First-principles data

Crystal, Space group, Case, Functional, Remark, Result, lab value
hexagonal WC, -, -, r²SCAN, -, average volume per atom 10.4 Å3/atom, volume = 10.32 Å³/atom (diffraction)
perovskite KNiF3, -, using the r2SCAN+U-optimized structure, RPA, -, bulk modulus K 93 GPa, bulk modulus = 85.1 GPa (adiabatic)
cubic BaF2, -, -, r2SCAN+rVV10, -, C33 96.7 GPa; C44 26.7 GPa; C66 26.7 GPa, C44 = 25.42 GPa
RbSn2Br5, "I4/mcm, #140", lattice parameters and atomic positions from r2SCAN+rVV10, evGW0, -, "computed smallest direct band-gap energy Eg,dir 4.35 eV", "optical gap = 3.08 eV (powder, 295 K, diffuse reflectance)"
Heusler Ni2VSn, "Fm-3m, #225", -, LDA, -, a 5.900 Å, a = 6.035 Å (diffraction)
Ba, "Im-3m, #229", -, revPBE, -, modulus of elasticity in shear (isotropic) 5.23 GPa; Young's modulus (isotropic average) 12.9 GPa; orientation-averaged Poisson's ratio 0.234; C11 10.8 GPa; C12 6.7 GPa; C13 6.7 GPa, "shear modulus = 5 GPa, Young's modulus = 12.4 GPa (bcc), Poisson's ratio = 0.276 (bcc (A2)), C11 = 12.6 GPa (single crystal), C12 = 8 GPa (single crystal)"
pyrite FeS2, "Pa-3, #205", using the r²SCAN-relaxed structure, PBEsol, "on the structure from r²SCAN, of the electrons alone, at long wavelengths", refractive index 4.58; birefringence 0.000, refractive index = 2.6 (at 550 nm)
Ru3Sn7, "Im-3m, #229", -, "BEEF-vdW, with its ensemble's spread", -, formation energy per atom -0.15 eV/atom, -
IrSn2, "Fm-3m, #225", -, RPBE, -, average volume per atom 22.6 Å3/atom, volume = 21.22 Å³/atom (diffraction)
RbSb, "P212121, #19", -, r2SCAN+D3, -, average volume per atom 41.9 Å3/atom, volume = 42.17 Å³/atom (diffraction)
Sr-åkermanite (Sr2MgSi2O7), "P-421m, #113", -, AM05, -, a 8.033 Å; c lattice constant 5.172 Å, "a = 8.011, c = 5.164 Å (295 K, powder XRD)"
rock-salt BaO, "Fm-3m, #225", using the r²SCAN-relaxed structure, "G0W0@r2SCAN, plus r2SCAN's shift by spin-orbit coupling", -, "computed smallest direct band-gap energy Eg,dir 3.81 eV", "smallest direct gap = 3.98 eV (NaCl type, single crystal, 2 K, direct gap at X point)"
zircon-type YAsO4, "I41/amd, #141", -, vdW-DF2, -, formation energy per atom -2.54 eV/atom, -
Na2SO4-V, -, -, r2SCAN+rVV10, -, formation energy per atom -2.01 eV/atom, formation enthalpy = -1384.5 kJ/mol (298 K)
zinc-blende InAs, F-43m, -, r²SCAN, -, a 6.110 Å, a = 6.059 Å (zincblende)
BaCuSeF, P4/nmm, -, vdW-DF2, -, a 4.393 Å; c lattice constant 9.381 Å, "a = 4.239, c = 9.122 Å"